First-principles data

When CaMgSe2 (space group C2/m) is calculated with r²SCAN, the cell volume per atom is 28.0 A^3/atom.
When NiAs-type ScTe is calculated with r²SCAN, the cell volume per atom is 25.7 A^3/atom.
We ran LDA on SrIn₂ (space group P4/nmm, No. 129) and found that its cell volume per atom is 29.1 A^3/atom.
We ran r²SCAN on BaCaIrAgN (space group Imma, No. 74) (-1% equibiaxial strain in (001)) and found that its cell volume per atom is 22.2 A^3/atom.
When AgAs₂F₁₂ (space group P1̄, No. 2) is calculated with r2SCAN+D3(BJ), the cell volume per atom is 13.0 A^3/atom.
When AgAlTe₂ (space group R3̄m, No. 166) is calculated with r2SCAN+D3(BJ)-ATM, the cell volume per atom is 29.5 A^3/atom. When AgAlTe2 (I-42d) is measured, the volume is 29.31 Å³/atom (diffraction).
When ZrO₂ (space group C2/m, No. 12) is calculated with PBEsol, the cell volume per atom is 14.7 A^3/atom. As measured, ZrO2 (P21/c) has a volume of 11.88 Å³/atom (diffraction).
We ran HSE06 on TiGeO₄ (space group I4̄m2, No. 119) (-3% equibiaxial strain in (001)) and found that its cell volume per atom is 10.7 A^3/atom.
When hexagonal perovskite BaNiO₃ (+1.5% equibiaxial strain in (101̄0)) is calculated with r²SCAN, the cell volume per atom is 13.5 A^3/atom. As measured, unstrained BaNiO3 (P63/mmc) has a volume of 13.20 Å³/atom (diffraction).
When CsK₂P (space group Fm3̄m, No. 225) is calculated with PET-MAD-S 1.6 (machine-learned potential), the cell volume per atom is 33.4 A^3/atom.
We ran r2SCAN+D3(BJ) on LiC₂N₃ (space group Cmcm, No. 63) and found that its cell volume per atom is 10.9 A^3/atom.
We ran GAM on MnVCo6In4 (space group C2/m) (remark: doubtful) and found that its cell volume per atom is 14.7 A^3/atom.